DFT results

At the DFT-r2SCAN level, Mn3Rh13 (Im-3m) shows a mean atomic volume of 13.8 Å³ per atom.
At the DFT-r2SCAN level, Ba2TaO4 (I4/mmm) shows a mean atomic volume of 16.0 Å³ per atom.
At the DFT-r2SCAN level, FeAs2S4 (Pnma) shows a mean atomic volume of 20.9 Å³ per atom.
At the DFT-r2SCAN level, Sc2OsIr (Fm-3m) shows a mean atomic volume of 16.4 Å³ per atom.
At the r²SCAN+U level, Cs3MoF6 (Fm-3m) shows a mean atomic volume of 22.7 Å³ per atom.
At the rev-vdW-DF2 level, 2H-MoTe2 (P63/mmc) shows a mean atomic volume of 25.4 Å³ per atom. Experiment gives it a volume of 24.96 Å³/atom (diffraction).
At the DFT-r2SCAN level, Sr2La2O5 (C2/m) shows a mean atomic volume of 17.2 Å³ per atom.
At the r²SCAN+rVV10 level, Hf3SnO8 (P2) shows a mean atomic volume of 12.1 Å³ per atom.
At the DFT-PBEsol level, Mn3AlC (Pm-3m) shows a mean atomic volume of 10.6 Å³ per atom.
At the HSE06+D3 level, Cd4ZnTe5 (R3m) shows a mean atomic volume of 32.3 Å³ per atom.
At the DFT-r2SCAN level, rock-salt LaS (Fm-3m) shows a mean atomic volume of 25.5 Å³ per atom. In experiments on it, the volume is 24.24 Å³/atom (diffraction).
According to DFT-r2SCAN, half-Heusler MgCuBi has a mean atomic volume of 21.4 Å³ per atom.
At the DFT-r2SCAN level, zavaritskite (bismuthyl fluoride) (P4/nmm) shows a mean atomic volume of 14.5 Å³ per atom. In experiments on it, the volume is 14.66 Å³/atom (diffraction).
According to r²SCANh, Mg4TeSe2S (P-4m2) has a mean atomic volume of 26.9 Å³ per atom.
According to DFT-r2SCAN, Mg4CdSe5 (Cmc21) has a mean atomic volume of 26.8 Å³ per atom.
At the r²SCAN+rVV10 level, Ba3(BO3)P (P63/mmc) shows a mean atomic volume of 22.0 Å³ per atom. As measured, it has a volume of 22.13 Å³/atom (diffraction).